Computed values

| compound | space group | system | experiment | functional | remark | result |
|---|---|---|---|---|---|---|
| scheelite-type LaAsO4 | - | at a pressure of 1.5 GPa | LaAsO4 (I41/a) at ambient pressure: a = 5.169 Å (X-ray diffraction) | r2SCAN meta-GGA | - | lattice constant a 5.174 Å; lattice constant c 11.83 Å; density 5.829 g/cm³; mean distance to the nearest neighbour 1.828 Å |
| EuMg6In2 | P4/mmm | - | - | PBEsol+U | doubtful | density of states within about 0.2 eV of the Fermi level 0.413 states/eV per atom; spin polarisation near the Fermi level -0.78 % |
| Ti3Pt2PdZn2Al | Amm2 | - | - | r2SCAN meta-GGA | - | energy of formation -0.76 eV per atom |
| ScInN2 | Cmmm | - | - | TASK | - | calculated band gap 2.08 eV |
| Hf2TiZr6Ag3 | Cmmm | +3% (001) biaxial strain | - | r2SCAN+SOC | - | density of states within about 0.4 eV of the Fermi level 0.870 states/eV per atom |
| HfSnS2Se2 | P-3m1 | - | - | r2SCAN+D3(BJ) | - | hole mass (harmonic mean over directions) 0.288 m_e |
| Ga5Al2P3Sb4 | R3m | +3% (0001) biaxial strain | - | PET-OMAD-S (machine-learned potential) | without LO-TO splitting | top optical phonon 418 cm⁻¹ |
| AgLiIn2Se4 | I-4 | lattice fixed to that of NaLiIn2Se4 | - | MS2 | - | calculated band gap 1.05 eV |